Computed values

We ran HSE06 on Al6N5As [R3] (+1% equibiaxial strain in (0001)) and found that its strain component in the direction normal to (0001) is -0.558 %.
As measured, unstrained NdGaO3 (Pnma) has an ordered moment of 1.1 μB (for Nd, powder neutron diffraction). When NdGaO3 [Pnma] (+2% biaxial strain in the (001) plane) is calculated with LAK, the highest spin moment of any atom is 2.730 Bohr magnetons.
We ran PET-OMat-S (machine-learned potential) on Mn2Fe9Co intermetallic [P-6m2] (remark: without LO-TO splitting) and found that its highest-frequency Γ mode without LO–TO splitting is 289 1/cm.
We ran HISS on Sn2TiHfSe2Te6 [P1] and found that its calculated band-gap energy is 0.0 eV.
Measurements on unstrained As2S3 (monoclinic alpha (orpiment), P21/c) find a band gap of 2.7 eV (optical absorption). We ran HSE06+D3 on As2S3 (arsenious sulfide) [P-1] (+1% equibiaxial strain in (001)) and found that its calculated band-gap energy is 2.8 eV.
We ran PET-OMAD-S (machine-learned potential) on Zn4Cd2Se3S3 [P1] and found that its ΔH_f is -0.7 eV/atom.
When Ca7Bi3O2 [I4/mmm] is calculated with r2SCAN, the single-crystal elastic constant C33 is 39.39 GPa, the single-crystal elastic constant C44 is 31.60 GPa, the isotropic Poisson ratio (VRH) is 0.267, the longitudinal wave speed c_L in a polycrystal is 3.852 km/s, the transverse acoustic velocity v_T in polycrystalline form is 2.170 km/s and the Debye temperature from elastic constants is 245.2 K.
We ran r2SCAN on LaTlS2 [R-3m] (P2/m order with 50% unlike pairs) and found that its cell parameter along the c axis is 21.11 Å, its density is 5.749 g cm⁻³ and its avg. NN distance r_NN is 3.004 Å.
We ran r2SCAN on Al4NAsSb2 [P3m1] and found that its density is 4.054 g cm⁻³, its avg. NN distance r_NN is 2.316 Å, its a-axis lattice constant is 3.974 Å, its cell parameter along the c axis is 13.19 Å and its average Al-site bond length (first coordination sphere) is 2.412 Å.
We ran PBEsol on TeSe [Fm-3m] and found that its ΔH_f is 0.0 eV/atom.
We ran PET-OMat-S+D3(BJ) (machine-learned potential) on MgZn3Hg2S2Se4 [Cm] (remark: without LO-TO splitting) and found that its highest-frequency Γ mode without LO–TO splitting is 348 1/cm.
We ran GW (G0W0 from PBEsol) on barium gallium niobium oxide (Ba2GaNbO6) [P4/mmm] (-1.6% axial strain in the [100] direction) and found that its calculated min. direct gap is 2.788 eV.
We ran r2SCAN on scandium nickel gallium oxide (Sc2NiGaO6) [R3] and found that its density is 4.983 g cm⁻³, its avg. NN distance r_NN is 1.972 Å, its a-axis lattice constant is 5.158 Å, its cell parameter along the c axis is 13.64 Å and its Ga-site bond length averaged over the 6 nearest neighbours is 2.004 Å.
We ran MVS on Sr3WO6 (tristrontium tungstate) [C2/m] (+1% equibiaxial strain in (010)) and found that its calculated min. direct gap is 3.874 eV.
When Ca2ZnSeO6 [R-3] is calculated with PBEsol, the Debye temperature from elastic constants is 454.4 K.
We ran r2SCAN on NiRhCu6 [P4/mmm] and found that its electronic DOS in a window of about ±0.2 eV centered on the Fermi energy is 0.703 states/eV per atom.